According to r2SCAN meta-GGA, WMo3Si8 [C222] has a formation energy of -0.41 eV atom⁻¹.
According to r2SCAN meta-GGA, CoRhF6 [R-3] has a mass per unit volume of 4.86 g cm⁻³, an energy above the convex hull of competing phases of -12 meV per atom and a cohesive energy of 3.92 eV atom⁻¹.
At the HSE06 hybrid DFT level, Rb3ScP2 [Ibam] shows a calculated minimum direct energy gap of 1.38 eV.
At the DFT (PBE) level, WSBr4 [P-1] shows an atomic volume of 42.6 Å³ per atom. In the lab, WSBr4 (P21/c) shows a volume of 29.21 Å³/atom (diffraction).
At the HSE06 hybrid DFT level, Lu3ZnGa3Si2O14 [P321] shows a net magnetic moment μ of 0.00 μB per atom.
At the r2SCAN meta-GGA level, cubic CaSiO3 perovskite [Pm-3m] shows a formation energy of -3.08 eV atom⁻¹. Measurements on CaSiO3 (wollastonite, P-1) find a formation enthalpy of -1630 kJ/mol (298 K, derived from reaction equilibria, phase equilibrium experiments).
At the GW (G0W0@r2SCAN) level, Li3PS4 [P-43m] (start: r²SCAN) shows a calculated energy gap of 5.76 eV.
According to r2SCAN+U, LiNiO2 [C2/m] has an energy above the convex hull of competing phases of 6 meV per atom.
At the r2SCAN+U+rVV10 level, CoWCl5 [C2/m] shows a maximum on-site magnetic moment of 2.64 μB, a magnetization of 0.00 T and an energy gain of the FM state over the most stable alternative spin configuration of -20 meV per magnetic atom.
At the DFT (PBE) level, L12 Ni3Sn shows an atomic volume of 13.0 Å³ per atom. Experiment gives Ni3Sn (Pm-3m) a volume of 13.03 Å³/atom (diffraction).
At the DD-r2SCANH with spin-orbit coupling level, Cs2Mg(CO3)2 [R-3m] shows a calculated energy gap of 8.30 eV.
At the r2SCAN+U level, BaFe(PO4)2 [C2/m] shows a mass per unit volume of 3.93 g cm⁻³, an energy above the convex hull of competing phases of 53 meV per atom and a Fermi-level density of states of 0.24 per eV per atom.